Mg4PdAg2 (R-3m) | HSEsol | density of states within about 0.4 eV of the Fermi energy: 0.283 states/eV per atom
Co1 Hf2 Sn1(100) (P21/m, monoclinic), slab thickness = 16.3 Å | r²SCAN+rVV10 | computed Eg: 0.00 eV
pyrite-type SiN2, F at the N position, 1 of 16 replaced | GW (G₀W₀@HSE06) | computed largest spacing between adjacent energy levels near the Fermi level: 6.276 eV | computed occupied-unoccupied gap: 6.276 eV
ilmenite-type CuVO3 (R-3, rhombohedral), Ir at the Cu position, 1 of 8 replaced | HSE06 (remark: doubtful: the cell isn't fully relaxed) | computed largest spacing between adjacent energy levels near the Fermi level: 0.933 eV | computed occupied-unoccupied gap: 0.933 eV | cell spin magnetic moment: 2 μ_B | highest spin moment of any atom: 1.343 μ_B
Sc2In2GaN5 (Immm), (010) surface, 4.6 Å film | optB88-vdW | computed Eg^dir: 0.970 eV
Ge1 Mn2 Si1 Y1, (100)-oriented film, approximately 8 Å thick, with Re on the outermost Mn sites | HSE03 | work function: 4.39 eV
Si3 V1 W4(100) (I4/mcm, tetragonal), slab thickness = 9.6 Å | MS-PBEl | density of states within about 0.2 eV of the Fermi energy: 0.686 states/eV per atom
Pb4 S5 Sn1(11-20) (R-3m, rhombohedral), slab thickness = 6.2 Å | HSE06 | computed Eg: 0.74 eV [experimental value: bulk Pb0.8Sn0.2S (alloy, Pnma): band gap 1.22 eV (295 K, diffuse reflectance)]
Ba2 Ga1 Pt3 (Pmm2, orthorhombic), neutral Ba vacancy defect (next to 4 Ga and 8 Pt), 24 atoms per supercell | r²SCAN+SOC | density of states within about 0.4 eV of the Fermi energy: 0.498 states/eV per atom
TaRuCoGa (F-43m), neutral Ru vacancy, 32-atom cell, from the pure elements | r²SCAN+rVV10 (remark: doubtful: it includes the strain energy of another functional's geometry) | E_f: 2.09 eV
Ga3 Pt1 Ru2(010) (Cmmm, orthorhombic), slab thickness = 12.7 Å | WC | computed Eg: 0.00 eV
C2 Cr1 Nb2 W1(110) (P4mm, tetragonal), slab thickness = 11.1 Å | HSE06 | density of states within about 0.2 eV of the Fermi energy: 0.381 states/eV per atom
NbWMo2 (P4/mmm), neutral Mo-on-Nb antisite, 32-atom cell, from the pure elements | PBEsol | E_f: 0.26 eV
cadmium bromide (R-3m, rhombohedral), atomically thin sheet, 4-layer | HSE06+D3 | computed Eg^dir: 4.199 eV | hole effective mass (harmonic mean over directions): 2.164 m0
Bi1 C1 Sc2 Y1 (P2/m, monoclinic), Ge at the Bi position, 1 of 6 replaced | LDA (remark: doubtful: it includes the strain energy of another functional's geometry) | substitution energy E_sub: -0.20 eV
YWN3 (Cmcm), (001) surface, 9.0 Å film | HSE06 | surface energy σ: 1.17 J/m²
Hf4C3Ge (P63/mmc), neutral Hf vacancy (6-fold site), 48-atom cell | WC | density of states within about 0.4 eV of the Fermi energy: 0.220 states/eV per atom
Nb1 Se4 Zr1 (P2/m, monoclinic), atomically thin sheet, 2-layer | LDA | density of states within about 0.2 eV of the Fermi energy: 0.469 states/eV per atom
B2 zirconium cobalt(110) (Pm-3m, cubic), slab thickness = 6.7 Å | r2SCAN (remark: not the ground state) | magnetic moment per atom: 0.23 Bohr magnetons per atom
Ca1 Ge2 O5 (Pbam, orthorhombic), H at the O position (site 1 of 4), 1 of 20 replaced | PBEsol | cell spin magnetic moment: 1 μ_B | highest spin moment of any atom: 0.125 μ_B
Co1 Cu3(11-20) (P-6m2, hexagonal), slab thickness = 5.0 Å | MACE-MPA-0 (machine-learned potential) | surface energy σ: 1.68 J/m²
C1 Ge5 Si4 Sn2 (R3, rhombohedral) | GFN1-xTB (tight binding) | elastic stiffness constant C44: 5.54 GPa | νH: 0.401 | empirically estimated Vickers hardness: 2.415 GPa
Ca4 N1 Pd2 (I4/mmm, tetragonal), neutral interstitial O atom, 35 atoms per supercell | LDA | density of states within about 0.4 eV of the Fermi energy: 0.318 states/eV per atom
Pd5AgZn4 (P4/mmm), (110) surface, 8.2 Å film | r²SCAN+rVV10 | work function: 4.63 eV
NpIn3 (Pm-3m) | r2SCAN | highest spin moment of any atom: 3.944 μ_B [experimental value: ordered moment 1.5 μB (for Np, 4 K, Mössbauer spectroscopy)]
plutonium trichloride (P63/m, hexagonal) | r2SCAN | mean atomic volume: 25.3 Å3/atom [experimental value: volume 24.99 Å³/atom (diffraction)]
Nb2 O11 Pb1 V2 (R-3m, rhombohedral) | PBEsol | hole effective mass (harmonic mean over directions): 1.770 m0 | median optical transition energy E_med: 5.394 eV
Au2 Mg4 Sn1 (R-3m, rhombohedral) | HSE06 | computed Eg: 0.00 eV
MgLaGa2Al (I-4m2) | r2SCAN | mean atomic volume: 21.4 Å3/atom
Zn4SSe2Te (R3m), (11-20) surface, 6.0 Å film | vdW-DF3-opt2 | computed Eg^dir: 1.754 eV
Cd2 Cl7 Rb3(100) (I4/mmm, tetragonal), slab thickness = 7.8 Å | HISS+SOC (remark: doubtful: it includes the strain energy of another functional's geometry) | surface energy σ: 0.17 J/m²
Ag1 Ni1 Pd3 Sn1 (R3m, rhombohedral) | GAM | density of states within about 0.4 eV of the Fermi energy: 0.917 states/eV per atom